Task: estimate the SevenNet-l3i5+D3(BJ) (machine-learned potential) result for β-MgCl2 (P-3m1).
Answer: volume 22 A^3/atom
In the lab, MgCl2 (P-3m1) shows a volume of 22.68 Å³/atom (diffraction).

Task: estimate the MACE-MPA-0 (machine-learned potential) result for Cs$_3$Cu$_2$AuZr$_3$N$_6$ (C222).
Answer: volume 21 A^3/atom

Task: estimate the PET-OMat-S (machine-learned potential) result for NiZnSn$_2$ intermetallic (P$\bar{3}$m1).
Answer: volume 20 A^3/atom

Q: What does PET-OMAD-S+D3(BJ) (machine-learned potential) give for zincblende CuBr?
A: The volume is 21 A^3/atom.
Experimentally, it has a volume of 23.09 Å³/atom (diffraction).

Q: What does PBE give for titanium molybdenum silicide (TiMoSi$_2$) (Pmn2$_1$)?
A: The volume is 15 A^3/atom.

Q: What does optB88-vdW give for Ga$_4$AlSb$_3$As$_2$ (Imm2)?
A: The volume is 28 A^3/atom.

Task: estimate the GFN1-xTB (tight binding) result for ordered Ge$_{0.125}$Sn$_{0.875}$ (P$\bar{4}$3m).
Answer: volume 33 A^3/atom

Q: What does MACE-MPA-0 (machine-learned potential) give for BaSrZrRuO$_6$ (F$\bar{4}$3m)?
A: The volume is 14 A^3/atom.

Task: estimate the PBE result for TaTiO4 (Cmmm).
Answer: volume 11 A^3/atom

Task: estimate the MEAM (force field) result for PtCu$_2$ intermetallic (C2/m).
Answer: volume 13 A^3/atom

Q: What does SevenNet-l3i5 (machine-learned potential) give for SnZn2O3 (Cm)?
A: The volume is 15 A^3/atom.

Q: What does PBEsol give for W2HfTiO8 (Pmmm)?
A: The volume is 11 A^3/atom.

Task: estimate the r2SCAN result for orthorhombic Cu$_2$GeSe$_3$ (Imm2).
Answer: volume 22 A^3/atom
As measured, Cu2GeSe3 (Cc) has a volume of 21.48 Å³/atom (293 K, diffraction).

Task: estimate the MACE-MPA-0 (machine-learned potential) result for Cu2InGaO4 (P-3m1).
Answer: volume 13 A^3/atom

Q: What does PBE+D3(BJ) give for AuCuO4F2 (C2)?
A: The volume is 13 A^3/atom.

Q: What does MACE-MPA-0+D3(BJ) (machine-learned potential) give for Hf2SnSiO8 (I-4m2)?
A: The volume is 12 A^3/atom.